When HfZr2O6 (space group C2) (-1% uniaxial strain along [001]) is calculated with HSE06@PBE, the computed minimum direct energy gap is 6.175 eV.

We ran PET-OMat-S (machine-learned potential) on TiWRh2 (space group P4/mmm) and found that its elastic stiffness coefficient c44 is 78.92 GPa, its ν_VRH is 0.340, its longitudinal acoustic velocity (polycrystalline average) is 5.264 km s⁻¹, its shear sound speed (polycrystalline) is 2.594 km s⁻¹ and its θ_D from elastic constants is 352.2 K.

When ordered Sn0.25Ge0.75Se (space group Pm, #6) is calculated with rSCAN (remark: doubtful: it includes the strain energy of another functional's geometry), the E_f is -0.24 eV per atom.

We ran LAK on an isolated sheet of Cl6NiRu and found that its VBM depth below vacuum is 6.62 eV.

We ran revPBE+D3(BJ) on Cu2GaInO4 (space group P2/m, #10) (uniaxially strained by -2% along [100]) and found that its strain energy is 2.530 meV per atom and its tension-positive uniaxial stress is -3.213 GPa.

We ran r2SCAN on ordered Hf0.5Zr0.5O2 (space group P-4m2, #115) (-0.5% biaxial strain parallel to (110)) and found that its computed minimum direct energy gap is 4.846 eV.

When Al2As8Ga3In3 (space group P3m1, #156) (+1.2% biaxial strain parallel to (0001)) is calculated with PBE, the (0001) out-of-plane strain is -0.544 %.

We ran r2SCAN+rVV10 on Al3FeSc2 (space group R-3m, #166) and found that its net magnetization is 0.34 μB per atom.

When GaPSe4 (space group I-4, #82) is calculated with PBE (remark: without LO-TO splitting), the ω_max(Γ) is 405 cm-1.

When CaIrO3-type Ga2O3 (space group Cmcm) is calculated with SevenNet-0+D3(BJ) (machine-learned potential), the V/N is 9.4 Å^3/atom. When Ga2O3 (C2/m) is measured, the volume is 10.44 Å³/atom (273 K, diffraction).

When ordered NaCl0.8Br0.2 (space group I4/mmm, #139) is calculated with PBE, the V/N is 24.3 Å^3/atom.

When Al2LuO6Y (space group P4/mmm, #123) (under 4 GPa pressure) is calculated with PBE, the V/N is 9.9 Å^3/atom.

We ran PBEsol on HfSi4Ta2Ti (space group Pmmm, #47) (under 10 GPa pressure) and found that its V/N is 14.7 Å^3/atom.

When CHf4N4Ti (space group R3m, #160) (uniaxially strained by -0.75% along [11-20]) is calculated with SevenNet-l3i5 (machine-learned potential), the strain energy is 0.616 meV per atom and the tension-positive uniaxial stress is -2.292 GPa.

When HfO8V3 (space group P2/m, #10) is calculated with PBEsol, the electronic density of states near the Fermi level (within about 0.4 eV) is 0.502 states/eV per atom, the spin polarisation near the Fermi level is 93.39 % and the largest local spin magnetic moment μ_spin is 1.192 Bohr magnetons.

When Al3Cu2 (space group P-3m1, #164) (+1.6% biaxial strain parallel to (0001)) is calculated with LDA, the electronic density of states near the Fermi level (within about 0.2 eV) is 0.272 states/eV per atom, the strain energy is 6.214 meV per atom and the average in-plane normal stress (+ tensile, − compressive) is 4.026 GPa.

We ran r2SCAN on AlO3Y (space group R32, #155) (under 8 GPa pressure) and found that its V/N is 10.9 Å^3/atom. When AlO3Y (P63/mmc) at ambient pressure is measured, the volume is 12.34 Å³/atom (diffraction).

When Al2Ga2O8Si (space group C2/m, #12) is calculated with PBEsol, the minimum distance from Al to its nearest neighbors is 1.858 angstrom and the distance from Al to its farthest first-shell neighbor is 1.992 angstrom.

When CsCl-type CsI (space group Pm-3m) is calculated with PBE, the hole effective mass (harmonic mean over directions) is 1.056 m_e, the G_H is 5.47 GPa, the Young's modulus E in the Hill approximation is 13.85 GPa, the elastic stiffness coefficient c11 is 21.19 GPa and the elastic stiffness coefficient c12 is 4.21 GPa. As measured, CsI (Pm-3m) has a shear modulus of 7.3 GPa (CsCl type), a Young's modulus of 18 GPa (cubic, polycrystal, 293 K), a C11 of 24.46 GPa (CsCl type, single crystal, 298 K) and a C12 of 6.61 GPa (CsCl type, single crystal, 298 K, adiabatic).

We ran LDA on KNaNiF4 (space group Fmm2) (at 7.5 GPa) and found that its largest local spin magnetic moment μ_spin is 1.488 Bohr magnetons.

We ran SevenNet-l3i5 (machine-learned potential) on HfMo3N6Ti2 (space group P3m1, #156) (remark: doubtful: it relaxed to a cell whose proportions differ from the given one's by over 8%) and found that its lowest q = 0 optical phonon frequency ν_opt (minus sign if imaginary) is -62.62 cm-1.

We ran SevenNet-l3i5 (machine-learned potential) on Ba2O6TiZr (space group Fm-3m, #225) and found that its E_f is -3.16 eV per atom.

When CuScO2 (space group P3m1) (on the lattice of CuGaO2) is calculated with PBE, the mean distance to the closest neighbouring atom is 1.950 angstrom and the average Sc-site bond length (4 nearest neighbors) is 1.987 angstrom.

When příbramite (CuSbSe2) (space group Pnma, #62) (+3% biaxial strain parallel to (001)) is calculated with HSE06, the computed minimum direct energy gap is 1.083 eV.

When ordered WSe1.5Te0.5 (space group P3m1, #156) (ordered P3m1 structure with 24% unlike-atom pairs) is calculated with rev-vdW-DF2 (remark: doubtful: it includes the strain energy of another functional's geometry), the relative energy taking the P3m1 atomic ordering with 6% unlike-species pairs as zero is 0.072 meV per atom.

We ran LDA on ordered Sr0.5Ca0.5O (space group R-3m, #166) and found that its E_f is -3.23 eV per atom.

When HfZr2N3 (space group Cm) (+2.4% uniaxial strain along [001], other dimensions held) is calculated with PBEsol, the electronic density of states near the Fermi level (within about 0.4 eV) is 0.264 states/eV per atom, the strain energy is 8.998 meV per atom and the tension-positive uniaxial stress is 9.962 GPa.

When Ac2GeZn (space group Fm-3m, #225) (at the lattice parameters of Ac2ZnSn) is calculated with r2SCAN, the electronic density of states near the Fermi level (within about 0.2 eV) is 0.852 states/eV per atom, the average band velocity magnitude at E_F is 4.147 10⁵ m/s, the G_H is 17.72 GPa, the Young's modulus E in the Hill approximation is 45.21 GPa, the elastic stiffness coefficient c11 is 55.61 GPa and the elastic stiffness coefficient c12 is 22.60 GPa.

When HFeS2 (space group Pnnm) is calculated with LDA, the density ρ is 4.508 g/cm³, the mean distance to the closest neighbouring atom is 1.735 angstrom, the cell parameter a is 4.843 angstrom, the lattice parameter b is 5.433 angstrom, the c is 3.388 angstrom and the mean first-shell distance at the S site is 1.574 angstrom.

When CuAu-ordered In0.5Ga0.5Sb is calculated with RPBE, the relative total energy (P3m1 phase taken as zero) is -16.65 meV per atom.

We ran PBE on GeO6Si2 (space group C222, #21) (uniaxially strained by +3% along [001]) and found that its effective mass of electrons is 0.54 m_e.

When BNi6Si2 (space group P-62m, #189) is calculated with r2SCAN, the V/N is 10.0 Å^3/atom. When it is measured, the volume is 10.38 Å³/atom (diffraction).